| Compound | Symmetry | measured | Functional | Volume [Å³ per atom] |
|---|---|---|---|---|
| Zn4SeSTe2 | P-42m, tetragonal | - | Stillinger-Weber (force field) | 24.9 |
| Bi2PCl2I | Pmn21, orthorhombic | - | PBE+D3(BJ) | 30.7 |
| zinc-blende GeC | F-43m | - | MACE-MPA-0 (machine-learned potential) | 12.4 |
| Sn4Si3GeO16 | Pmm2 | - | rigid-ion Morse (force field) | 10.3 |
| Hf5ZrN6 | C2/m, monoclinic | - | SCAN | 11.5 |
| rock-salt AgCl | - | volume = 21.33 Å³/atom (diffraction) | PBEsol | 20.2 |
| Co6MgP4 | P-6m2, hexagonal | volume = 11.62 Å³/atom (diffraction) | r²SCAN | 11.1 |
| galena (PbS) | Fm-3m | volume = 26.15 Å³/atom (diffraction) | PBE | 27.0 |
| GaAlBi2O6 | R3, rhombohedral | - | PBE | 12.0 |
| Pb2Cs2Br3Cl3 | Fmmm, orthorhombic | - | PET-OMAD-S+D3(BJ) (machine-learned potential) | 36.5 |
| Cd8ZnMgSe10 | Pm, monoclinic | - | TPSS | 28.7 |
| Ti | Fm-3m | Ti (P63/mmc): volume = 17.66 Å³/atom (diffraction) | PBEsol | 16.7 |